DFT (LDA) predicts that B1 PbS (+3% shear strain between [110] and [001]) (remark: without LO-TO splitting) has a highest-frequency Γ mode without LO–TO splitting of 84 cm-1. When unstrained PbS (Fm-3m) is measured, the highest zone-centre phonon is 65.04 cm⁻¹ (300 K, zone-centre TO phonon). DFT (r2SCAN) predicts that Cs2AlH5 (P4/mmm, tetragonal) has a volume of 19.9 A^3/atom. TM predicts that ordered Sc0.5Al0.5N (C2/m, monoclinic) (+2% uniaxial strain along [100], other dimensions held) has a strain energy of 5.560 meV atom⁻¹ and a uniaxial stress (tension positive) of 9.459 GPa. DFT-PBEsol predicts that TiCoSi (P4/nmm, tetragonal) has an elastic constant C33 of 360.3 GPa, an elastic constant C44 of 82.18 GPa, a νH of 0.276, a speed of sound (longitudinal, polycrystalline) of 7.372 km/s, an aggregate shear-wave velocity VS of 4.098 km/s and a θD^el of 578.6 K. r²SCAN+rVV10 gives MnFePt2Ni4 (C222, orthorhombic) a formation energy from the elements of -0.25 eV/atom. AM05 predicts that ordered InAl0.5Ga0.5Se3 (P1, triclinic) has a theoretical band gap of 1.02 eV. DFT (r2SCAN) gives Mg2Pb5S4Se3 (R3m, rhombohedral) a volume of 25.3 A^3/atom. MACE-MPA-0 (machine-learned potential) predicts that CdMn4Se4Te (Cm, monoclinic) (remark: not the ground state) has a formation energy from the elements of -0.41 eV/atom. PET-OMAD-S (machine-learned potential) gives ordered Sc0.75In0.25N (Cmmm, orthorhombic) a volume of 11.5 A^3/atom. PET-MAD-S 1.6 (machine-learned potential) predicts that NaYSeTe (R3m, rhombohedral) has a lowest optical phonon frequency at Γ (imaginary shown as negative) of 104.8 cm-1, a κl,avg (300 K) of 2.558 W m⁻¹ K⁻¹, an in-plane (⊥ c) lattice thermal conductivity at 300 K of 3.244 W m⁻¹ K⁻¹, a phonon thermal conductivity along the c-axis at 300 K of 1.186 W m⁻¹ K⁻¹ and an average lattice thermal conductivity of the isotopically pure crystal at 300 K of 2.593 W m⁻¹ K⁻¹. hybrid DFT (HSE06) gives Ir10NiPt (I4/mmm) a density of states within about 0.4 eV of the Fermi energy of 0.760 states/eV per atom and an energy of mixing ΔE_mix (reference states: Ir5Pt and Ir5Ni, both in space group P4/mmm) of 4.906 meV atom⁻¹. PET-MAD-S 1.6 (machine-learned potential) gives CaMg2H6 (P4/mmm, tetragonal) (+1.6% biaxial strain in the (110) plane) a volume of 12.1 A^3/atom. DFT-PBEsol predicts that Cs2GeCl5I (I4mm) has a theoretical band gap of 1.06 eV. DFT-PBEsol predicts that FeCdSn2SbAs3 (Cm, monoclinic) (remark: not the ground state) has a net magnetic moment μ of 0.33 μB per atom. hybrid DFT (HSE06) gives CaAl2Si2-type BaCd2As2 (P-3m1, trigonal) a theoretical band gap of 0.95 eV. In experiments on it, the band gap is 0.73 eV (powder, photoluminescence). optPBE-vdW predicts that Sn2Ge4Si3C3 (Cm) has a formation energy from the elements of 0.59 eV/atom. DFT-PBEsol predicts that BaBe2P2 (P-3m1, trigonal) has a lowest optical phonon frequency at Γ (imaginary shown as negative) of 82.72 cm-1. PET-OMat-S (machine-learned potential) predicts that As2Te2Se (P21/m) has a bulk modulus of 15 GPa. DFT-PBEsol gives ZrGeO4 (I4_1/amd, tetragonal) a bulk modulus of 205 GPa. When ZrGeO4 (I41/a) is measured, the bulk modulus is 238 GPa (high-pressure angle-dispersive powder X-ray diffraction). DFT (LDA) predicts that CsNbO3 (R3m, rhombohedral) has a lowest optical phonon frequency at Γ (imaginary shown as negative) of 163.1 cm-1. DFT (r2SCAN) gives SrLa2TiO6 (C2/m, monoclinic) an average electron effective mass of 1.53 m_e. hybrid DFT (HSE06) gives Ca2BN2I (R-3m, rhombohedral) a theoretical band gap of 3.84 eV. DFT (r2SCAN) predicts that Sc4P3Se (Pm-3m) has a crystallographic density Dx of 3.811 g/cm^3, an average nearest-neighbor distance of 2.676 Å, an a of 5.351 Å and an avg. NN distance at the P site (6 neighbors) of 2.676 Å. hybrid DFT (HSE06) gives YPd2Al (P63/mmc) (at 12 GPa) a theoretical band gap of 0.00 eV. DFT-PBEsol predicts that BaTaNO2 (P4mm, tetragonal) has a volume of 13.9 A^3/atom. r²SCAN+rVV10 gives GeSc2SeTe3 (R3m, rhombohedral) a formation energy from the elements of -1.10 eV/atom. DFT (r2SCAN) gives ordered YNi2GeSb0.5As0.5 (Amm2, orthorhombic) a density of states within about 0.4 eV of the Fermi energy of 0.478 states/eV per atom, a Hill-averaged shear modulus GH of 43.87 GPa, an isotropic Young's modulus in the Voigt–Reuss–Hill (VRH) scheme of 117.4 GPa, an ω_max(Γ) of the simulation cell of 270.5 cm-1, an energy of mixing ΔE_mix (reference states: YNi2GeAs and YNi2GeSb, both in space group I4mm) of -0.442 meV atom⁻¹ and a νH of 0.338. PET-OMat-S (machine-learned potential) predicts that In2AlAs2N (Imm2) has a Hill-averaged shear modulus GH of 22.57 GPa, an isotropic Young's modulus in the Voigt–Reuss–Hill (VRH) scheme of 61.35 GPa, a νH of 0.359, a HV (empirical estimate) of 3.408 GPa, a speed of sound (longitudinal, polycrystalline) of 4.396 km/s and an aggregate shear-wave velocity VS of 2.061 km/s. r²SCAN+D3(BJ)-ATM gives Li2RaGeSe4 (I-42m, tetragonal) a volume of 26.5 A^3/atom. DFT (LDA) predicts that HfCu4Al (F-43m) has a volume of 13.0 A^3/atom. TASK predicts that ordered Mg0.6Zn0.4Se0.4Te0.6 (Imm2, orthorhombic) has a theoretical band gap of 3.26 eV. r²SCAN+D3(BJ) gives 1T-SnS2 (+1.6% uniaxial strain along [11-20]) a strain energy of 2.127 meV atom⁻¹ and a uniaxial stress (tension positive) of 1.863 GPa.